Computed values

[SevenNet-0 (machine-learned potential)] KO3Br (R3m): volume = 18.5 Å³ per atom [lab value: volume 16.95 Å³/atom (diffraction)]
[DFT (PBEsol)] beta-MoB2 (R-3m), (11-20) surface, 7.5 Å film: work function = 4.89 eV
[vdW-DF-C09] hcp Y(10-11) surface (P63/mmc), 13.6 Å film: density of states within about 0.2 eV of the Fermi level = 2.057 states/eV per atom
[DFT (PBE)] MgTa2O6(100) surface (P42/mnm), 4.8 Å film: electron affinity = 4.73 eV